Simulation summary

At the PBEsol+DMFT level, tetragonal Co₂PdSi₂ in P4/mbm shows a calculated band gap of 0.00 eV.
At the HSE06 level, monoclinic In₅GaAs₂P₄ in C2 shows a calculated band gap of 1.15 eV.
According to PBEsol, monoclinic ordered In₂Si₁.₅Ge₀.₅O₇ in Pm has a calculated band gap of 2.07 eV.
According to HSE06, BaCdPt2O6 in Amm2 has a calculated band gap of 2.29 eV.
According to HSEsol+SOC, orthorhombic TaW₂ in Cmcm has a calculated band gap of 0.00 eV.
According to PBEsol, orthorhombic NbPd₂ in Immm (-3% (100) biaxial strain) has a calculated band gap of 0.00 eV.
At the PBEsol level, tetragonal BiAg₂GaS₄ in I4̄ shows a calculated band gap of 1.38 eV.
According to vdW-DF3-opt1, rhombohedral ordered Sn₀.₂₅Si₀.₇₅ in R3̄m (remark: doubtful: the gap is so narrow that the bands may be crossed or inverted) has a calculated band gap of 0.13 eV.
At the PBEsol level, rhombohedral SrPtGe₂ in R3̄m shows a calculated band gap of 0.00 eV.
At the vdW-DF2 level, orthorhombic VFeIrPt in Pmmm (remark: doubtful) shows a calculated band gap of 0.00 eV.
At the HSE06+D3(BJ) level, trigonal Mg₂Ga₂Se₅ in P3̄m1 shows a calculated band gap of 1.46 eV.
According to rev-vdW-DF2, monoclinic LuTaO₄ in C2/m has a calculated band gap of 3.82 eV.
At the vdW-DF3-opt1 level, W2MoRu in Fm-3m shows a calculated band gap of 0.00 eV.
According to r²SCAN, orthorhombic CaSn₂Te₃ in Immm has a calculated band gap of 0.77 eV.
At the HSE06 level, trigonal In₂GaN₂As in P3m1 (with the lattice vectors of In₂AlN₂As) shows a calculated band gap of 0.00 eV.
At the GW (G0W0@HSE06) level, rhombohedral CsZn₂BO₃Cl₂ in R32 (-1.5% (0001) biaxial strain) shows a calculated band gap of 6.77 eV.
At the TASK level, cubic GeN₂ in Pa3̄ (with the lattice vectors of SiN₂) shows a calculated band gap of 5.11 eV.
At the HISS+SOC level, NaInBr4 in I-4 shows a calculated band gap of 4.77 eV.
At the evGW0@r2SCAN level, LiMgSeI in R3m shows a calculated band gap of 5.23 eV.
According to HSE06, orthorhombic Ge₂N₂O in Cmc2₁ has a calculated band gap of 4.45 eV.
At the HSE06 level, fluorite-type Al₂Cu in Fm3̄m shows a calculated band gap of 0.00 eV. As measured, Al2Cu (Al2Cu type, I4/mcm) has a band gap of 0 eV (a metal, no gap).
At the r²SCAN level, BeCdSe2 in Cm (at 0.5 GPa) shows a calculated band gap of 2.05 eV.
At the HSE06 level, cubic MgTe in F4̄3m ((111)-plane biaxial strain: -3%, cell clamped out of plane) shows a calculated band gap of 3.38 eV. Experiment gives unstrained MgTe (F-43m) a band gap of 3.5 eV (quoted in the Experimental column of Table 1).
According to DD-RSH-CAM, Cd5S3Se2 in I-4m2 (-2% uniaxial strain along [001]) has a calculated band gap of 2.21 eV.
According to PBE0, monoclinic ScGaBi₂S₆ in Pm has a calculated band gap of 2.44 eV.
According to rSCAN, tetragonal ordered Mg₀.₂Zn₀.₈S₀.₆Te₀.₄ in I4̄m2 (with the lattice vectors of MgCd₄S₃Te₂) has a calculated band gap of 1.18 eV.
At the r²SCAN level, chalcopyrite ZnSnN₂ in I4̄2d shows a calculated band gap of 0.39 eV.
At the HSE12s+SOC level, cubic W₆PtAg in Pm3̄ (with the lattice vectors of Nb₆PtAg) shows a calculated band gap of 0.00 eV.
According to vdW-DF-cx, CuTaAl6 in P4/mmm has a calculated band gap of 0.00 eV.
According to HSE06, trigonal ordered Sc₀.₅In₀.₂₅Ga₀.₂₅N in P3m1 has a calculated band gap of 2.46 eV.
At the HISS level, Zr3CuZn2 in P4/mmm shows a calculated band gap of 0.00 eV.
At the HSEsol level, hexagonal LaCu in P6₃/mmc shows a calculated band gap of 0.00 eV.